Computed values

KAgNiP2 (space group I-4m2) by PBEsol => density 5.251 g cm⁻³, ⟨dNN⟩ 2.518 Å, cell length a 4.187 Å, lattice parameter c 9.652 Å, mean distance d_avg of the 16 nearest atoms from the K site 3.181 Å
W4S5Se3 (space group Pm) by GFN1-xTB (tight binding) (remark: doubtful: it relaxed to a cell whose proportions differ from the given one's by over 8%) => volume 18 Å³ per atom
Ca2ScBiO6 (space group P4/mmm), on the lattice of Sr2ScBiO6 by PBE => ⟨dNN⟩ 2.209 Å, mean distance d_avg of the 12 nearest atoms from the Ca site 2.978 Å
NiTiO3 (space group R3c) by PBEsol => maximum local spin moment 1.355 Bohr magnetons [lab value: NiTiO3 (R-3): ordered moment 2.25 μB (powder, for Ni, neutron diffraction)]